First-principles data

| formula | space group | case | theory | remark | result | experimental value |
|---|---|---|---|---|---|---|
| MgMn4O8 | R-3m | spins alternating (11-20) planes | DFT (PBE) | - | largest local spin magnetic moment μ_spin 3.699 μ_B | - |
| α-cristobalite-like CO2 | P41212 | - | GW (G₀W₀@PBE) | - | computed band gap Eg 9.66 eV | - |
| anti-CdCl2-type Cs2O | R-3m | at 2 GPa | DFT (PBEsol) | - | volume 28.7 Å³ per atom | Cs2O (R-3m) at ambient pressure: volume 33.10 Å³/atom (diffraction) |
| SnPbGe2 | Pmm2 | -2.4% biaxial strain in the (100) plane, other dimensions held | PET-OMAD-S (machine-learned potential) | - | lowest q = 0 optical phonon frequency ν_opt (minus sign if imaginary) 27.36 cm-1 | - |
| Mo₂S₂SeTe | P3m1, #156 | - | PBE+D3(BJ) | - | lattice parameter a 3.261 Å; length of lattice vector c 12.63 Å; ρ_calc 6.603 g/cm³; mean distance to the closest neighbouring atom 2.500 Å | - |
| GeSiO₄ | P2₁2₁2, #18 | - | r²SCAN+rVV10 | - | conduction-band effective mass 0.35 m₀ | - |
| CaSO₄ (calcium sulphate) | F4̄3m, #216 | -2% [111] uniaxial strain | RPBE | - | computed band gap Eg 4.76 eV | - |
| SnO₂ (stannic oxide) | P4₂/nmc, #137 | - | DFT (PBE) | doubtful: the cell is unstable against strain in DFT | elastic stiffness constant C11 237.3 GPa; elastic stiffness constant C12 217.7 GPa; elastic stiffness constant C13 71.65 GPa; elastic stiffness constant C33 191.1 GPa; elastic stiffness constant C44 -4.51 GPa | - |
| CuNi₂Fe | R3m, #160 | - | EAM (force field) | - | lowest q = 0 optical phonon frequency ν_opt (minus sign if imaginary) 82.95 cm-1 | - |
| GaAlAsBi | I2₁2₁2₁, #24 | -1% equibiaxial strain in (001) | DFT (PBEsol) | - | volume 26.7 Å³ per atom | - |
| GeS (germanium(II) sulfide) | R3m, #160 | - | DFT (PBE) | - | elastic stiffness constant C33 35.21 GPa; elastic stiffness constant C44 36.44 GPa; Poisson's ratio (Voigt–Reuss–Hill average) 0.207; speed of sound (longitudinal, polycrystalline) 4.252 km/s; shear sound speed (polycrystalline) 2.584 km/s; Debye temperature ΘD from the average sound velocity 308.9 K | - |
| Au₂Rb₅CsGe₈ | Pmm2, #25 | -1.6% equibiaxial strain in (001) | rev-vdW-DF2 | - | computed band gap Eg 0.78 eV | - |
| Ta₃C₂Si | P6₃/mmc, #194 | -1.5% biaxial strain parallel to (0001), zero out-of-plane strain | r2SCAN meta-GGA | - | mean distance to the closest neighbouring atom 2.259 Å; shortest C nearest-neighbour distance 2.179 Å; d_max from C to its first coordination shell 2.212 Å | - |
| Al3InP4 | P-43m | - | GW (G₀W₀@PBEsol) | - | computed band gap Eg 2.26 eV | - |
| 1T-chromium disulfide | - | +1.6% equibiaxial strain in (0001) | r2SCAN meta-GGA | - | total magnetic moment per atom 0.71 Bohr magnetons per atom | - |
| Cd₆Se₅Te | R3, #146 | - | r²SCAN+D3(BJ) | - | conduction-band effective mass 0.10 m₀ | - |
| Sn3C2Ge | I-4m2 | +2% uniaxial strain along [110] | PBE+D3(BJ) | doubtful | N(E) within ~0.2 eV of EF 0.085 states/eV per atom | - |
| Ti2Pt2GeSi | P-4m2 | +1.5% biaxial strain in the (001) plane, other dimensions held | DFT (PBEsol) | without LO-TO splitting | top zone-centre optical mode 328 cm-1 | - |
| ZnCs₄Cl₆ | Im3̄m, #229 | - | DFT (PBEsol) | - | volume 40.1 Å³ per atom | - |
| NiDy₂As₂ | P6₃/mmc, #194 | - | DFT (PBE) | 4f levels left out | computed E_CBM − E_VBM over the mesh k-points only (may exceed the true Eg, taken as 0 if below 0.1 eV) 0.00 eV | - |
| Na₂Sb₂TeSe₃ | Pm, #6 | -3% biaxial strain parallel to (001), zero out-of-plane strain | DFT (PBEsol) | - | mean distance to the closest neighbouring atom 2.861 Å; shortest Na nearest-neighbour distance 2.860 Å; d_max from Na to its first coordination shell 3.063 Å | - |
| Al₃Ga₂Sb₅ | Imm2, #44 | -2.25% equibiaxial strain in (100) | PET-OMAD-S+D3(BJ) (machine-learned potential) | - | E(ε) − E(0) 9.610 meV atom⁻¹; direction-averaged in-plane stress σip (positive for tension) -2.433 GPa | - |
| MnO (manganese monoxide) | R3̄m, #166 | -1.5% equibiaxial strain in (0001) | DFT (PBE) | - | total magnetic moment per atom 0.00 Bohr magnetons per atom | - |
| alpha-GaPO4 | P3121 | - | r²SCAN+D3(BJ) | - | computed direct gap Eg,dir 5.225 eV | band gap 7.1 eV |